BiFeO3 [Pcca], (001) surface
functional: r²SCAN+U
surface energy: 0.73 J/m²

Li2HgSnTe4 [I-4, #82]
functional: HSE06
calculated band gap: 1.74 eV

MgZnBe2Se3S [Pm], face: (0 1 0)
functional: a search for surface states (r²SCAN+rVV10)
calculated part of the gap that surface states fill: 0.04 eV
calculated reach of filled surface states into the gap: 0.00 eV
calculated reach of empty surface states into the gap: 0.04 eV

MgPd3TlSb [P3m1, #156]
functional: r²SCAN+rVV10
density: 10.51 g/cm³
energy above competing phases: 77 meV/atom
cohesive energy: 3.81 eV/atom
states at Fermi level: 0.29 per eV per atom

Al2SnS4 [Fddd]
functional: r²SCAN+rVV10
energy of formation: -1.03 eV per atom

Hf10RuSb5 [I422, #97]
functional: r2SCAN
energy of formation: -0.56 eV per atom

Co2AlSb [P4/mmm, #123]
functional: r2SCAN
remark: the magnetic order is undecided
net moment: 0.00 μB per atom

CoNi2Si6 [Immm]
functional: r2SCAN
calculated band gap: 0.00 eV

KSc18B30Sb6 [P-31m, #162]
functional: r2SCAN
volume: 13.6 Å³ per atom

RbThIr3Ge3 [P4/nmm, #129]
functional: r²SCAN+rVV10
volume: 23.0 Å³ per atom

Ir4Zn [I4/m], (121) surface, slab: large
functional: RPBE
adsorption energy of H by RPBE: -0.47 eV
adsorption energy of O by RPBE: 0.63 eV
adsorption energy of H less that of O by RPBE: -1.09 eV

CsTh2As2P [P3m1, #156]
functional: r²SCAN+rVV10
energy of formation: -1.33 eV per atom

lammerite (Cu3(AsO4)2)
functional: r2SCAN
energy of formation: -1.08 eV per atom
experiment: formation enthalpy -1522.6 kJ/mol (298 K)

Dy5Lu3Os2Al2 [F-43m, #216]
functional: r2SCAN
energy of formation: -0.35 eV per atom

Hg3Cd4Se4S3 [I-4m2, #119]
functional: r2SCAN
electronic permittivity by r2SCAN: 8.29

Ba2In2O5 [Pbam, #55]
functional: r²SCAN+U
calculated band gap: 1.47 eV
experiment: Ba2In2O5 (Ima2): optical gap 2.94 eV (at an unstated temperature, by diffuse reflectance spectroscopy, on a polycrystal)

CaY2HfCON2 [P4/nmm, #129]
functional: r2SCAN
energy of formation: -2.00 eV per atom

CuZn2GaS4(101) slab [I-42m, #121]
functional: r2SCAN
surface energy: 0.64 J/m²

Ti2OsO6 [Pbcn]
functional: r2SCAN
energy of formation: -2.50 eV per atom

HgPt4Te3 [P63/mmc]
functional: r2SCAN
net moment: 0.00 μB per atom

HfAl4Si2C6 [P-3m1, #164]
functional: r2SCAN
shear modulus: 148 GPa
Young's modulus: 353 GPa

MnNi2InN [P-3m1, #164]
functional: r2SCAN
density: 8.40 g/cm³
energy above competing phases: 120 meV/atom
cohesive energy: 4.15 eV/atom
states at Fermi level: 0.29 per eV per atom

BeW2N4 [R-3m, #166]
functional: r²SCAN+rVV10
density: 10.61 g/cm³
cohesive energy: 6.04 eV/atom
states at Fermi level: 0.293 per eV per atom

AgTi2O5 [Cmcm, #63]
functional: r2SCAN
largest atomic moment: 0.31 μB
magnetisation: 0.00 T
lead of parallel spins over the best other order: -37 meV per magnetic atom